DFT results

At the r2SCAN meta-GGA level, ordered Si₀.₅Ge₀.₅ (space group #11) (+2.4% biaxial strain in the (001) plane) shows a volume of 22 Å3/atom.
According to DFT (PBE), PbSnO₃ (space group #38) (+2.25% biaxial strain in the (010) plane, other dimensions held) has a softest optical mode frequency at q = 0 (negative if unstable) of -70.27 1/cm.
According to DFT (PBEsol), AlSb (space group F-43m) (+2.4% biaxial strain in the (111) plane) has a volume of 30 Å3/atom. Experiment gives unstrained AlSb (F-43m) a volume of 28.86 Å³/atom (diffraction).
At the DFT (PBE) level, ordered W₀.₅Mo₀.₅O₃ (space group #11) shows a longest O bond length in the first coordination shell of 1.909 Å.
According to PET-OMat-S (machine-learned potential), a two-dimensional structure of CoCl₂ (+3.6% biaxial strain in its plane) has a strain energy of 15.31 meV/atom and an average in-plane stress σ2D (+ tensile, − compressive) of 1.748 N/m.
At the DFT (PBEsol) level, stannite Cu₂MnSnS₄ shows an electronic density of states near the Fermi level (within about 0.2 eV) of 0.155 states/eV per atom, a spin polarisation near the Fermi level of 21.33 % and a max. atomic spin moment ms of 3.889 μB. As measured, it has an ordered moment of 4.28 μB (for Mn, at 2 K, by neutron diffraction, on a single crystal).
According to PBE+D3, ordered CdSe₀.₅Te₀.₅ (space group #156) has a calculated band gap of 0.2 eV.
At the MACE-MPA-0 (machine-learned potential) level, Pa₃Sb₄ (space group #220) (-1% uniaxial strain along [110]) shows a volume of 27 Å3/atom.
At the r2SCAN meta-GGA level, InAlSb2 (space group P3m1) shows a softest optical mode frequency at q = 0 (negative if unstable) of 40.18 1/cm.
At the PBE+D3(BJ) level, SbVSe4 (space group P-6m2) shows a lattice parameter a of 3.468 Å, a c of 12.83 Å, a mass per unit volume of 6.073 g/cc and an average nearest-neighbor distance of 2.652 Å.
At the GW (G0W0@PBE) level, BaSr₂S₃ (space group #164) shows a calculated direct band gap of 4.047 eV.
According to PET-OMat-S (machine-learned potential), zinc-blende CdS (space group F-43m) has a GH of 18.56 GPa, a polycrystalline Young's modulus (Hill) of 49.91 GPa, an elastic constant C11 of 68.02 GPa, an elastic constant C12 of 46.44 GPa, an elastic constant C44 of 26.67 GPa and a polycrystalline Poisson's ratio ν (Hill average) of 0.345. In the lab, CdS (P63mc) shows a Young's modulus of 45 GPa. In the lab, CdS (hexagonal, P63mc) shows a shear modulus of 15 GPa (polycrystal, 293 K) and a Poisson's ratio of 0.38 (polycrystal, 293 K).
At the PW91 level, Si-III (remark: doubtful) shows a Debye temperature from elastic constants of 625.2 K. As measured, it has a Debye temperature of 517 K (polycrystal, calorimetric, low-temperature heat capacity).
According to DFT (PBEsol), Ti₃MoSi₃Ge (space group #6) (+2% biaxial strain in the (001) plane, other dimensions held) has an electronic density of states near the Fermi level (within about 0.2 eV) of 0.628 states/eV per atom, a strain energy of 9.045 meV/atom and a mean in-plane stress σ∥ (positive = tensile) of 5.344 GPa.
According to DFT (PBE), LiYF4 (space group R-3m) has a calculated band gap of 6.8 eV. In the lab, LiYF4 (I41/a) shows a band gap of 10.5 eV.
According to DFT (PBE), SnGeSe2 (space group R-3m) (-1.2% biaxial strain in the (0001) plane) has a lattice parameter a of 4.090 Å, a c of 20.58 Å, a mass per unit volume of 5.835 g/cc, an average nearest-neighbor distance of 2.884 Å, a smallest first-neighbour distance of tin of 2.993 Å and a longest Sn bond length in the first coordination shell of 2.993 Å.
At the GW (G0W0@PBE) level, rock-salt SrO (space group Fm-3m) shows a calculated band gap of 5.1 eV. As measured, it has a band gap of 5.7 eV.
At the r2SCAN meta-GGA level, NbMoCo (space group #46) shows a formation enthalpy of 0.0 eV/atom.
According to DFT (PBEsol), CaCo₂S₄ (space group #227) has a calculated direct band gap of 0.900 eV.
At the r2SCAN meta-GGA level, Y₃In₂Al₂GaN₈ (space group #8) (+1.2% uniaxial strain along [100]) shows an electron band mass of 0.65 m₀.
At the DFT (PBEsol) level, wurtzite AlAs (space group #186) (on the lattice of GaAs) shows an elastic constant C33 of 151.5 GPa, an elastic constant C44 of 30.65 GPa, a longitudinal sound speed in the polycrystalline material of 5.822 km s⁻¹, a polycrystalline shear wave velocity of 3.191 km s⁻¹ and a Debye temperature from elastic constants of 374.3 K. As measured, unstrained AlAs (F-43m) has a longitudinal speed of sound of 5.7 km/s (approximate, derived from GaAs/AlAs superlattice line frequencies with elastic model, along growth axis, Raman folded acoustic phonons). As measured, unstrained AlAs (cubic, F-43m) has a Debye temperature of 417 K (300 K).
At the r2SCAN meta-GGA level, a two-dimensional structure of ReSSe (remark: doubtful) shows a work function of 4.2 eV.
At the PW91 level, InSbPAs (space group #25) (+1.5% biaxial strain in the (010) plane) (remark: doubtful) shows a mean carrier speed at the Fermi energy of 6.185 10⁵ m/s.
At the HSE06@PBE level, Y₃GeF₅ (space group #189) shows a calculated direct band gap of 1.158 eV.